DFT results

VClF in Pmma / r²SCAN+U / magnetization M: 0.0 μB per atom
cubic double perovskite Sr2NiMoO6 / r²SCAN+U / calculated bandgap: 2.7 eV [observed: Sr2NiMoO6 (I4/m): band gap = 2.1 eV (nanostructure, optical absorption)]
CoNiB2 in Pmmn, #59 / r2SCAN meta-GGA / volumetric mass density: 7.44 g/cm^3 / decomposition energy ΔEd (compound minus competing phases): 19 meV atom⁻¹ / E_coh: 5.69 eV/atom / density of states at the Fermi level: 0.47 per eV per atom
AlO(OH) in Pmn21 / r²SCAN+rVV10 / ΔHf: -2.5 eV/atom [observed: AlO(OH) (boehmite, Cmcm): formation enthalpy = -987.4 kJ/mol (298 K)]
CsAgSiCl6 in P-1 / r2SCAN meta-GGA / mean atomic volume: 30 A^3/atom
YBiTeS2 in R3m, #160 / HSE06 hybrid DFT / calculated min. direct gap: 1.78 eV
MnIn2VI6 in P21/c, #14 / r²SCAN+U+rVV10 / highest magnetic moment on any atom: 4.63 μB / saturation magnetization: 0.27 T / energy gain of the FM state over the most stable alternative spin configuration: 5.7 meV per magnetic atom
monoclinic K2ReCl6 / r2SCAN meta-GGA / magnetization M: 0.0 μB per atom
Li2MnGe in P4/nmm, #129 / DFT (PBE) / mean atomic volume: 14 A^3/atom
VCoNi5 in Cm, #8 / r2SCAN meta-GGA / volumetric mass density: 8.86 g/cm^3 / E_coh: 4.73 eV/atom / density of states at the Fermi level: 0.963 per eV per atom
MgCo2P2 in I4/mmm / r2SCAN meta-GGA / ΔHf: -0.6 eV/atom
Cs2HgF4 in I4/mmm / HSE06 hybrid DFT / calculated min. direct gap: 5.29 eV
Pb2MnNbO6 in P1, #1 / r²SCAN+U+rVV10 / highest magnetic moment on any atom: 3.29 μB / saturation magnetization: 0.00 T / energy gain of the FM state over the most stable alternative spin configuration: -7 meV per magnetic atom
(C2N2SCl2)(Cl2) in P21/m / r²SCAN+D4 / ΔHf: 0.0 eV/atom
Sr2ZrReO6 in Pmc21, #26 / r2SCAN meta-GGA / mean atomic volume: 13 A^3/atom
NaNi2Se4 in C2/m / r²SCAN+rVV10 / volumetric mass density: 5.15 g/cm^3 / E_coh: 3.61 eV/atom / density of states at the Fermi level: 0.353 per eV per atom
CrO2(OH) in P1, #1 / HSE06 hybrid DFT / calculated bandgap: 3.0 eV
Tl3ZnCl5 in Fm-3m, #225 / r²SCAN+rVV10 / volumetric mass density: 4.75 g/cm^3 / decomposition energy ΔEd (compound minus competing phases): 78 meV atom⁻¹ / E_coh: 2.94 eV/atom
RbNbO3 in P4/mbm / r²SCAN+rVV10 / ΔHf: -2.8 eV/atom
TlBr in F-43m / DFT (PBE) / volumetric mass density: 4.47 g/cm^3 / decomposition energy ΔEd (compound minus competing phases): 70 meV atom⁻¹ / E_coh: 2.50 eV/atom [observed: TlBr (CsCl type, Pm-3m): cohesive energy = 111.5 kcal/mol; TlBr (cubic, Pm-3m): density = 7.557 g/cm³ (290.3 K)]
LiBe2(BO3)F2 in C2, #5 / r²SCAN+rVV10 / ΔHf: -3.0 eV/atom
Pb2SnF6 in C2/m, #12 / DFT (PBE) / magnetization M: 0.0 μB per atom
Ra2PbCoO6 in I4/mmm, #139 / r²SCAN+U / volumetric mass density: 9.16 g/cm^3 / decomposition energy ΔEd (compound minus competing phases): 113 meV atom⁻¹ / density of states at the Fermi level: 0.06 per eV per atom
Mn2CoCuSb2 in I-42d, #122 / r2SCAN meta-GGA / mean atomic volume: 17 A^3/atom